Computed values

| crystal | space group | case | experimental value | method | remark | computed bandgap energy [eV] |
|---|---|---|---|---|---|---|
| HfZrO4 | P2_1/c | -0.75% [001] uniaxial strain | - | PBE0@PBE | - | 6.45 |
| Zn2SSe | P3m1 | 0.5 GPa | - | PBE+D3 | - | 1.56 |
| KLaZr2Se6 | P4/mmm | at 3 GPa | - | rev-vdW-DF2 | - | 0.00 |
| Sc6BN7 | C2/m | - | - | HSE06 | doubtful: the step to a band edge, which was taken from another method's bands, may not hold here | 1.04 |
| B1 TaC | - | ε_biax = +2.25% in the (110) plane | - | LDA | - | 0.00 |
| Ga2Cd3O6 | R3m | +1.5% [11-20] uniaxial strain | - | PBE | - | 0.00 |
| theta-CuGa2 | P4/mmm | -1.5% biaxial strain in the (001) plane | - | PW91 | - | 0.00 |
| Cu3Zn7 | C2 | - | - | PBE | - | 0.00 |
| AlGaNP | P3m1 | 1.5 GPa | - | r²SCAN | - | 0.00 |
| MoSSe | P-3m1 | -4.5% (0001) biaxial strain, out-of-plane dimension fixed | MoSSe (Janus 1H monolayer, P3m1): optical gap = 1.75 eV (monolayer, 77 K, photoluminescence) | GW (G0W0@PBE) | doubtful | 1.07 |
| Al2AgCuSe4 | I-4 | ε_biax = -2% in the (001) plane | - | PBE0 | - | 2.93 |
| CdPbBr4 | - | nanosheet, biaxially strained in plane by +1% | - | HSE06 | - | 4.01 |
| TaAs2 | I4/mmm | - | - | r²SCAN | - | 0.00 |
| AlNO4 | I-4 | - | - | GW (G0W0@PBE) | - | 8.43 |
| GeSi2N4 | R3m | - | - | GFN1-xTB (tight binding) | - | 2.73 |
| Ti2V3MoN6 | P3m1 | at 15 GPa | - | PBE | - | 0.00 |
| cubic LaAlO3 | Pm-3m | +3% uniaxial strain along [111] | unstrained LaAlO3 (perovskite): band gap = 5.6 eV (d-state bandgap) | GW (G0W0@PBE) | - | 4.73 |
| Ag2MgSiSe4 | I-4 | - | - | LDA | - | 0.89 |
| Ti2Sn2S5Se3 | Pm | - | - | r²SCAN | - | 0.00 |
| In4Te3S | Cmmm | - | - | HSE06@PBE | - | 0.48 |
| SnGeSe2 | Pmc2_1 | ε_biax = +0.75% in the (001) plane | - | rev-vdW-DF2 | - | 0.65 |
| CaSeO4 | F-43m | - | - | PBE | - | 2.63 |
| NbSiC2 | P3m1 | +2.4% (11-20) biaxial strain, out-of-plane dimension fixed | - | PBE | - | 0.00 |
| Cd2SeTe | R3m | +2% (0001) biaxial strain, out-of-plane dimension fixed | - | HSE06@PBE | - | 0.74 |
| CaI2 | P6_3mc | at the lattice parameters of CdI2 | unstrained CaI2 (P-3m1): band gap = 6.0 eV | HSE06@PBE | - | 4.30 |
| CsKHCl | P4mm | -1.2% uniaxial strain along [001] | - | GW (G0W0@PBE) | - | 5.26 |
| Ga2AlNP2 | Imm2 | at 20 GPa | - | GW (G0W0@PBE) | - | 1.37 |
| Ga3PAs2 | Cm | Cm order with 44% unlike pairs | - | SCAN | - | 1.22 |
| GaIn5NAs5 | Cm | - | - | LDA | - | 0.00 |
| Ga6Fe6Hf | Immm | ε_biax = +1.5% in the (001) plane | - | LDA | - | 0.00 |
| TiF | P4_2/mmc | 10 GPa | - | SCAN | - | 0.00 |
| TiSi3O8 | P-4m2 | - | - | PBEsol | - | 4.27 |